Simulation summary

Q: What does DFT-r2SCAN give for NbAg₂BaS₄ (I222, no. 23)?
A: The formation energy per atom is -1.05 eV atom⁻¹.

Q: What does DFT-PBEsol give for Pt₄Zr₃As₄ (I4̄2m, no. 121)?
A: The lowest optical phonon frequency at Γ (imaginary shown as negative) is 81.39 cm-1, the directionally averaged lattice thermal conductivity κ_L at 300 K is 5.492 W/(m·K), the phonon thermal conductivity κ_ph in the plane normal to c at 300 K is 5.645 W/(m·K), the κ_L,c(300 K) is 5.184 W/(m·K) and the average lattice thermal conductivity of the isotopically pure crystal at 300 K is 5.514 W/(m·K).

Task: estimate the DFT-r2SCAN result for GaCuGe₂O₆ (R3, no. 146).
Answer: average volume per atom 9.8 A^3/atom

Task: estimate the GAM result for SnGeSi₄ (I4̄m2, no. 119) (+3.6% shear strain between [110] and [001]).
Answer: strain energy 6.180 meV/atom and τ 2.389 GPa

Q: What does DFT-PBEsol give for ZrCd₃ (P4/mmm, no. 123)?
A: The formation energy per atom is -0.12 eV atom⁻¹.

Q: What does DFT-r2SCAN give for ordered AlP₀.₅Sb₀.₅ (Pmc2₁, no. 26) (+1.2% uniaxial strain along [001])?
A: The d_max from P to its first coordination shell is 2.425 Å and the mean transverse strain ε_trans is -0.221 %.

Task: estimate the DFT-r2SCAN result for TiAu2Zn (I4/mmm) (on the lattice of TiPd2Zn).
Answer: D(E) averaged from about 0.2 eV below to about 0.2 eV above E_F 0.632 states/eV per atom, mean Fermi speed 3.546 10⁵ m/s, directionally averaged bare plasma frequency 4.140 eV, basal-plane Drude plasma energy ħω_p 4.324 eV, c-axis Drude plasma frequency 3.746 eV and directionally averaged resistivity–mean free path product 12.46 10⁻¹⁶ Ω m²

Task: estimate the DFT-r2SCAN result for SnRaO₃ (Pm3̄m, no. 221).
Answer: calculated minimum direct band gap 1.353 eV

Q: What does B3LYP give for ordered Ga₀.₂₅Al₀.₇₅N (P4̄3m, no. 215) (+1.5% biaxial strain in the (111) plane, other dimensions held)?
A: The calculated band gap is 5.03 eV.
When Ga0.25Al0.75N (alloy, wurtzite, P63mc) is measured, the band gap is 5.25 eV (film, 300 K, deep-UV photoluminescence).

Task: estimate the HSE06+D3 result for HfAg₂Br₂Cl₄ (C2/m, no. 12).
Answer: maximum phonon frequency at Γ (simulation cell) 306.9 cm-1 and mixing energy relative to Ag₂HfCl₆ and Ag₂HfBr₆ in the P3̄1m structure -2.148 meV/atom

Q: What does DFT (LDA) give for Hg₄MgSeTe₄ (Imm2, no. 44) (at 2 GPa)?
A: The average volume per atom is 31.1 A^3/atom.

Task: estimate the DFT-HSE06 result for TiCaSiO₅ (C2/c, no. 15).
Answer: average volume per atom 11.5 A^3/atom
In experiments on TiCaSiO5 (C2/c), the volume is 11.43 Å³/atom (diffraction).

Q: What does DFT-PBEsol give for Al₂InPAs₂ (I4̄m2, no. 119) (-3% uniaxial strain along [110]) (remark: without LO-TO splitting)?
A: The ω_max(Γ) is 403 cm-1.

Q: What does DFT-PBEsol give for NbLi₂AsO₆ (R3̄, no. 148)?
A: The bulk modulus K is 163 GPa.

Task: estimate the DFT-HSE06 result for Zr2NbTaN4 (Pmm2).
Answer: formation energy per atom -1.46 eV atom⁻¹

Q: What does PET-OMAD-S (machine-learned potential) give for ZrLa₂N₃ (P3̄m1, no. 164)?
A: The elastic stiffness coefficient c44 is 82.21 GPa, the Poisson's ratio (Voigt–Reuss–Hill average) is 0.285, the speed of sound (longitudinal, polycrystalline) is 5.842 km/s, the transverse wave speed c_T in a polycrystalline solid is 3.203 km/s and the θ_D^el is 425.5 K.